Calculated properties

germanium dioxide, diffusion of interstitial P, rutile, q = +5 by RPA+ on r²SCAN's orbitals (remark: r2SCAN's barrier changed by +0.40 eV from the smaller supercell to the larger, so it may not be converged in the cell's size; this method missed its lab check) → migration energy along the [0 0 1] direction 1.74 eV
CdPdF6 (space group R-3), Pd on the Cd site, in the growth that favours it most by r²SCAN with HSE06 band edges (remark: further charges may be stable) → formation energy at the VBM for charge state +2 -2.45 eV, formation energy at the VBM for charge state +1 -1.65 eV, formation energy at the VBM for charge state 0 -0.01 eV
A15 trivanadium silicide, dilute Sb impurity by DFT (r2SCAN) (remark: it replaces Si; with a chemical potential of -1.87 eV for the replaced atom) → heat of solution ΔH_sol from the pure element -0.79 eV
beta-MoO3 (space group P21/c) by DFT (r2SCAN) → average volume per atom 13.6 Å3/atom; vs measured: MoO3 (Pnma): volume = 12.69 Å³/atom (diffraction)
Ba3Bi2O7 (103) surface (space group I4/mmm), top layer half a layer of Ba, then O by DFT (r2SCAN) → WF 2.73 eV
Ag2InGaS4 (space group I-4), S vacancy, in the growth that favours it most by r²SCAN with HSE06 band edges → defect formation energy with EF halfway between the VBM and CBM 1.78 eV
C26H20N4O18Tb2 (001) surface (space group P-1), top layer O (out of HO), then HN (out of H2N), H (out of H2N), C, C, H (out of HO) and C by r²SCAN+rVV10 → Δz of surface O (positive away from the slab center) -1.08 Å
monoclinic HfO2 (space group P21/c), Ba on Hf's site next to Sr on Hf's site by DFT (r2SCAN) → metastable (−/2−) level relative to the valence band maximum 0.67 eV, metastable (2−/3−) level relative to the valence band maximum 1.33 eV, metastable (3−/4−) level relative to the valence band maximum 1.37 eV